## Ga₄AsN₃ (P4̄3m)
MACE-MPA-0 (machine-learned potential) results
remark: without LO-TO splitting
highest zone-center phonon frequency: 389 cm⁻¹

## wurtzite InP (P63mc), +2.25% shear strain between [11-20] and [1-100]
DFT (PBE) results
remark: without LO-TO splitting
highest zone-center phonon frequency: 314 cm⁻¹
observed: unstrained InP (zinc blende (B3), F-43m): highest zone-centre phonon 306.9 cm⁻¹ (confocal micro-Raman)

## HfSeTe, two-dimensional structure, biaxial in-plane strain ε = +0.75%
DFT (PBEsol) results
remark: without LO-TO splitting
highest zone-center phonon frequency: 207 cm⁻¹

## NbRu₂Al (P4/mmm)
DFT-LDA results
remark: without LO-TO splitting
highest zone-center phonon frequency: 377 cm⁻¹

## Cd3Zn3S5Te (P3m1)
PET-OMAD-S (machine-learned potential) results
remark: without LO-TO splitting
highest zone-center phonon frequency: 330 cm⁻¹

## hexagonal close-packed zirconium, [0001]–[11̄00] shear strain: +1.12%
DFT (PBEsol) results
remark: without LO-TO splitting
highest zone-center phonon frequency: 168 cm⁻¹

## TiAgAl2 (Fm-3m)
PET-OMat-S (machine-learned potential) results
remark: without LO-TO splitting
highest zone-center phonon frequency: 284 cm⁻¹

## In₃V₃N₈ (P6̄)
PET-OMat-S+D3(BJ) (machine-learned potential) results
remark: without LO-TO splitting
highest zone-center phonon frequency: 898 cm⁻¹